DFT results

When VZrN2 [P4/mmm] is calculated with SevenNet-0 (machine-learned potential), the bulk modulus is 307 GPa.
We ran PET-OMAD-S (machine-learned potential) on Ru5W4Ti [P4/mmm] and found that its bulk modulus is 287 GPa.
Experiment gives NbC (Fm-3m) a bulk modulus of 300 GPa (ultrasonic). We ran PBE on NbC (niobium carbide) [F-43m] and found that its bulk modulus is 206 GPa.
When AlGa2LuO6 [R3] is calculated with SevenNet-0 (machine-learned potential), the bulk modulus is 181 GPa.
We ran PET-OMAD-S (machine-learned potential) on Sc3BAlN5 [Cm] and found that its bulk modulus is 181 GPa.
When CoZrAs [F-43m] is calculated with SevenNet-0 (machine-learned potential), the bulk modulus is 144 GPa.
Experimentally, Ag (fcc, Fm-3m) has a bulk modulus of 100 GPa (commercial purity). When 4H-silver (initial space group P63/mmc) is calculated with PBEsol, the bulk modulus is 118 GPa.
When Laves phase Bi2Rb is calculated with PBEsol, the bulk modulus is 32 GPa.
When GeCuPF [P4/mmm] is calculated with PBE, the bulk modulus is 76 GPa.
When InYN2 [P4/mmm] (at a pressure of 3 GPa) is calculated with LDA, the bulk modulus is 191 GPa.
When WRu3 [Pm-3m] (on the lattice of NbRu3) is calculated with PBEsol, the bulk modulus is 305 GPa.
In the lab, Y (P63/mmc) shows a bulk modulus of 41.2 GPa (298 K). When fcc Y [Fm-3m] is calculated with PET-MAD-S 1.6 (machine-learned potential), the bulk modulus is 35 GPa.
When Sn2GeSiN4 [Pmc21] is calculated with PET-OMat-S (machine-learned potential), the bulk modulus is 110 GPa.
As measured, BN (F-43m) has a bulk modulus of 369 GPa (cubic). When BN (boron nitride) [F-43m] is calculated with MACE-MPA-0 (machine-learned potential), the bulk modulus is 351 GPa.
We ran MACE-MPA-0 (machine-learned potential) on CoFeB2 [I-4m2] and found that its bulk modulus is 242 GPa.
Measurements on La2O3 (P-3m1) find a bulk modulus of 113 GPa (powder, high-pressure equation of state). When La2O3 [P-4m2] is calculated with r2SCAN, the bulk modulus is 95 GPa.
We ran PET-MAD-S 1.6 (machine-learned potential) on AlCuNBr [I212121] and found that its bulk modulus is 88 GPa.
As measured, Au (Fm-3m) has a bulk modulus of 166 GPa (298 K). We ran PBEsol on Au (gold) and found that its bulk modulus is 155 GPa.
We ran PBE+D3(BJ) on ordered AlP0.5As0.5 [Pmn21] and found that its bulk modulus is 80 GPa.
We ran Stillinger-Weber (force field) on Cd2Zn2S3Se [P3m1] and found that its bulk modulus is 75 GPa.
When ordered MgS0.25Se0.25Te0.5 [Pm] is calculated with SevenNet-0 (machine-learned potential), the bulk modulus is 40 GPa.
Experiment gives Mo (Im-3m) a bulk modulus of 272.5 GPa (298 K, isothermal). We ran PBEsol on Mo [Im-3m] and found that its bulk modulus is 280 GPa.
We ran MACE-MPA-0 (machine-learned potential) on ordered Hf0.5Zr0.5GeO4 [Cm] and found that its bulk modulus is 167 GPa.
When Ni4Hf3 [R-3] is calculated with PET-OMat-S (machine-learned potential), the bulk modulus is 157 GPa.